DFT results

Calculations on ScInTe2 (No. 194) with SCAN yield a density of states within about 0.2 eV of the Fermi level of 0.151 states/eV per atom.
With r2SCAN+SOC, we obtain for Sc2PtAg (No. 123) (remark: doubtful) a density of states within about 0.2 eV of the Fermi level of 0.598 states/eV per atom.
With r²SCAN, we obtain for BaCaZn2Si2 (No. 164) (at the lattice parameters of BaCaZn2Ge2) a density of states within about 0.2 eV of the Fermi level of 0.162 states/eV per atom.
Calculations on Cu2VS4 (P-42m) with LDA yield a density of states within about 0.2 eV of the Fermi level of 0.723 states/eV per atom.
With r²SCAN, we obtain for TaCu3Al2 (No. 123) a density of states within about 0.2 eV of the Fermi level of 0.288 states/eV per atom, a Drude plasma energy (mean over directions) of 5.657 eV, a Drude plasma energy (in the basal plane) of 6.336 eV, a Drude plasma energy (along c) of 3.965 eV, a resistivity times mean free path, ρλ (mean over directions) of 12.67 10⁻¹⁶ Ω m² and a resistivity times mean free path, ρλ (in the basal plane) of 10.29 10⁻¹⁶ Ω m².
With TM, we obtain for Ta3W (No. 223) a density of states within about 0.2 eV of the Fermi level of 1.137 states/eV per atom.
With r²SCAN, we obtain for Mg2PH (No. 166) a density of states within about 0.2 eV of the Fermi level of 0.052 states/eV per atom.
Calculations on MgY2Al7 (P-4m2) with r2SCAN+D3(BJ)-ATM (remark: doubtful) yield a density of states within about 0.2 eV of the Fermi level of 0.403 states/eV per atom.
With GGA-PBEsol, we obtain for L10 NiFe (No. 123) ((110)-plane biaxial strain: +1.5%) a density of states within about 0.2 eV of the Fermi level of 0.639 states/eV per atom, a spin polarisation near the Fermi level of -31.34 %, a largest spin moment on one atom of 2.602 μB, an energy relative to the unstrained cell of 3.398 meV/atom and a mean in-plane stress, positive in tension of 3.206 GPa. Experimentally, unstrained Fe0.5Ni0.5 (alloy, Fm-3m) has an ordered moment of 2.6 μB (for Fe, neutron diffraction and magnetometry).
Calculations on Hf2C (No. 162) (at the lattice parameters of Nb2C) with r2SCAN+SOC yield a density of states within about 0.2 eV of the Fermi level of 0.795 states/eV per atom.
Calculations on TiRuCu2 (P4/mmm) with r²SCAN yield a density of states within about 0.2 eV of the Fermi level of 0.229 states/eV per atom, a mean Fermi velocity of 3.401 10⁵ m/s, a Drude plasma energy (mean over directions) of 2.687 eV, a Drude plasma energy (in the basal plane) of 2.557 eV, a Drude plasma energy (along c) of 2.929 eV and a resistivity times mean free path, ρλ (mean over directions) of 35.65 10⁻¹⁶ Ω m².
Calculations on PdSn2 (No. 225) (+3% axial strain in the [001] direction) with HSE06 (remark: doubtful: the k-mesh, or the interpolation on it, may be too coarse) yield a density of states within about 0.2 eV of the Fermi level of 0.325 states/eV per atom, an energy relative to the unstrained cell of 1.470 meV/atom and a uniaxial stress, positive in tension of 1.197 GPa.
Calculations on Mn3Sn (No. 221) with AM05 (remark: not the ground state) yield a density of states within about 0.2 eV of the Fermi level of 1.056 states/eV per atom, a mean Fermi velocity of 1.924 10⁵ m/s, a spin polarisation near the Fermi level of -49.96 % and a largest spin moment on one atom of 3.155 μB. When Mn3Sn (P63/mmc) is measured, the ordered moment is 2.54 μB (single crystal, for Mn, single-crystal neutron diffraction at 300 K).
Calculations on Ga3BNSb3 (Amm2) (on the lattice of Ga3BNAs3) with r²SCAN yield a density of states within about 0.2 eV of the Fermi level of 0.127 states/eV per atom.
With vdW-DF3-opt2, we obtain for RhPt4Al5 (No. 123) a density of states within about 0.2 eV of the Fermi level of 0.391 states/eV per atom.
Calculations on Mo5RuAgAl (Pmm2) with BEEF-vdW yield a density of states within about 0.2 eV of the Fermi level of 0.662 states/eV per atom.
With HISS, we obtain for zirconium trialuminide (No. 221) (12 GPa) a density of states within about 0.2 eV of the Fermi level of 0.374 states/eV per atom and a mean Fermi velocity of 8.261 10⁵ m/s.
Calculations on Fe2Ni2Al (No. 166) with optB86b-vdW yield a density of states within about 0.2 eV of the Fermi level of 1.050 states/eV per atom, a spin polarisation near the Fermi level of -55.45 % and a largest spin moment on one atom of 2.364 μB.
With SCAN, we obtain for SrAgZnSi2 (I-4m2) a density of states within about 0.2 eV of the Fermi level of 0.221 states/eV per atom.
With mBEEF, we obtain for Hf2GeSb3 (No. 115) a density of states within about 0.2 eV of the Fermi level of 0.336 states/eV per atom.
Calculations on Pd2CdCu3 (No. 123) with BEEF-vdW yield a density of states within about 0.2 eV of the Fermi level of 0.304 states/eV per atom.
Calculations on CdZrAg (No. 194) with HSE06 yield a density of states within about 0.2 eV of the Fermi level of 0.484 states/eV per atom.
With HSE06, we obtain for Ta2Ti2CN (No. 164) a density of states within about 0.2 eV of the Fermi level of 0.350 states/eV per atom, a shear modulus (Hill average) of 162.8 GPa, a Young's modulus (Hill average) of 399.6 GPa, an elastic constant C11 of 518.0 GPa, an elastic constant C12 of 117.3 GPa and an elastic constant C13 of 103.0 GPa.
With GGA-PBEsol, we obtain for In2AlNAs2 (No. 156) a density of states within about 0.2 eV of the Fermi level of 0.120 states/eV per atom, a shear modulus (Hill average) of 29.84 GPa, a Young's modulus (Hill average) of 78.96 GPa, an elastic constant C11 of 115.6 GPa, an elastic constant C12 of 53.19 GPa and an elastic constant C13 of 47.12 GPa.